CaCd₂Cs₂S₄ (space group C2/m), ε_[100] = -1.2%, uniaxial
functional: DFT (PBEsol)
frequency of the lowest Γ-point optical mode (negative values denote imaginary frequencies): 41.72 cm^-1
ε∞ (isotropic average): 4.855
orientationally averaged refractive index in the long-wavelength limit: 2.203

Al₄N₃Sb (space group Pmm2)
functional: DFT (PBEsol)
frequency of the lowest Γ-point optical mode (negative values denote imaginary frequencies): 104.6 cm^-1

HfSTe (space group P6₃mc)
functional: rev-vdW-DF2
frequency of the lowest Γ-point optical mode (negative values denote imaginary frequencies): 21.95 cm^-1

n = 3 Ruddlesden–Popper O₁₀Sr₄Ti₃, biaxial ε∥ = +1.6%, (110) plane
functional: DFT (PBEsol)
frequency of the lowest Γ-point optical mode (negative values denote imaginary frequencies): -71.29 cm^-1
ε∞ (isotropic average): 5.673
orientationally averaged refractive index in the long-wavelength limit: 2.382
experimental value: unstrained O10Sr4Ti3 (I4/mmm): electronic permittivity = 4.7 (powder, infrared reflectivity fit)

calcium metagermanate perovskite (space group Pnma), ε_biax = -2.25% in the (100) plane, all other strains zero
functional: r²SCAN+D3(BJ)
frequency of the lowest Γ-point optical mode (negative values denote imaginary frequencies): 160.6 cm^-1
ε∞ (isotropic average): 3.929
orientationally averaged refractive index in the long-wavelength limit: 1.982

MgCd2HgTe4 (space group Pm)
functional: BEEF-vdW
frequency of the lowest Γ-point optical mode (negative values denote imaginary frequencies): 19.39 cm^-1

ordered Ga₂Te₁.₅Se₁.₅ (space group P1), pressurized to 4 GPa
functional: DFT (PBEsol)
frequency of the lowest Γ-point optical mode (negative values denote imaginary frequencies): 41.40 cm^-1

Cr₂Ir (space group Fd-3m)
functional: hybrid DFT (HSE06)
frequency of the lowest Γ-point optical mode (negative values denote imaginary frequencies): -472.7 cm^-1